- BaCoSiO₄ (P6₃): r2SCAN+U shear modulus 34 GPa, Young modulus 88 GPa
- Zn₁₆RhSi₁₅O₄₈ (P1): r2SCAN formation energy -2.35 eV per atom
- SmHf2Rh3 (P4/mmm): PBEsol shear modulus 37 GPa, Young modulus 104 GPa
- Ba₅SrLa₂Fe₄O₁₅ (Cc): r2SCAN+U mean atomic volume 15.8 Å³ per atom
- NiIn₈Ga₇Sb₁₆ (Fmm2): r2SCAN+rVV10 formation energy -0.14 eV per atom
- HfSn₂F₈ (C2/m): r2SCAN+rVV10 mean atomic volume 16.6 Å³ per atom
- Pa3Ge (Pm-3m): r2SCAN ρ_calc 14.19 g cm⁻³, energy of cohesion 6.07 eV per atom, electronic density of states at the Fermi level N(EF) 1.87 per eV per atom
- Ba₂HfO₄ (I4/mmm): G0W0 from r2SCAN calculated direct–fundamental quasiparticle gap difference (G₀W₀, electron–hole interaction neglected) 0.21 eV
- Nd₂Mo₄O₁₅ (P-1): HSE06 formation energy -2.42 eV per atom
- Lu2MgS4 (Fd-3m), interstitial H: the study of a defect (r2SCAN+rVV10, against HSE06's band edges) E_f(H_i⁺, EF = E_VBM) 0.00 eV, defect formation energy at mid-gap under the most favorable growth conditions 1.43 eV
- Cd2Ti3O8 (C2/m): HSE06 mean atomic volume 12.0 Å³ per atom
- perovskite KZnF3 (Pm-3m): HSE06 calculated bandgap 6.36 eV
- wurtzite MgTe (P63mc): r2SCAN mean atomic volume 33.8 Å³ per atom; vs experimental value: volume = 33.00 Å³/atom (diffraction)
- CaCu₂Ga₂ (I4/mmm): r2SCAN net magnetization 0.00 μ_B/atom
- LiCd₂GaS₄ (Pmn2₁): HSE06 calculated direct band gap 3.16 eV
- Ba2CdAs2 (Ibam): a fit to the RPA's screening (on r2SCAN's bands) inverse screening radius 1.17 Å⁻¹